Calculated properties

GGA-PBE run on ilmenite-type TiMnO₃ (remark: the highest polar mode's) finished: frequency of the q = 0 transverse optical mode = 625 cm-1
optB86b-vdW run on half-Heusler ZnLiN finished: calculated band gap Eg = 0.7 eV [lab value: band gap 1.98 eV (photoacoustic spectroscopy)]